At the r²SCAN+rVV10 level, orthorhombic F7ScZr in Cmcm shows a ΔEf of -4.1 eV atom⁻¹.

According to r2SCAN, tetragonal Ta3W in P4/nmm has a ΔEf of -0.1 eV atom⁻¹.

According to r2SCAN, Ba3RhSe5 in P21/m (no spin) has a density ρ of 5.35 g/cm3, a cohesive energy per atom of 4.38 eV atom⁻¹ and a Fermi-level density of states of 0.521 per eV per atom.

At the r2SCAN level, cubic Co2MnTa in Fm-3m shows a volume per atom of 13 Å³ per atom.

At the G0W0@r²SCAN, with r²SCAN's spin-orbit correction level, LiBa3Sc2GaAs2O5 in I-4m2 (light: sun, lifetime: 1, gap: G0W0, bands: semilocal) shows a theoretical cell absorber Eg of 1.73 eV.

According to HSE06, tetragonal Cu2GaMn3O8 in P43212 has a theoretical smallest valence-to-conduction band separation at the same k-point of 1.32 eV.

At the r²SCAN+U level, SrCuCrF6 in P212121 (remark: the magnetic order is undecided) shows a net spin moment of 0.3 μB/atom.

Measurements on Ni3O8V2 (Cmce) find an ordered moment of 2.28 μB (single crystal, for Ni, 0.1 K, single-crystal neutron diffraction). According to r²SCAN+U, kagome-staircase Ni3O8V2 (remark: the magnetic order is undecided) has a maximum local magnetic moment of 1.68 μB, a saturation magnetization of 0.17 T and a FM stabilisation energy against the most favourable competing order of 0.0 meV per magnetic atom.

At the r²SCAN+rVV10 level, hexagonal Mo3Se8V in P-6m2 (remark: the magnetic order is undecided) shows a maximum local magnetic moment of 1.03 μB, a saturation magnetization of 0.05 T, a spin polarization ratio at the Fermi energy (absolute value) of 44 % and a FM stabilisation energy against the most favourable competing order of 0.0 meV per magnetic atom.

At the r2SCAN level, CaAlSn5 in C2/m shows a volume per atom of 31 Å³ per atom.

At the r2SCAN level, orthorhombic In3LaO6 in Cmcm shows a theoretical VBM–CBM gap of 2.3 eV.

At the r2SCAN level, monoclinic AlGaO5Pt in P2/c shows a ΔEf of -1.9 eV atom⁻¹.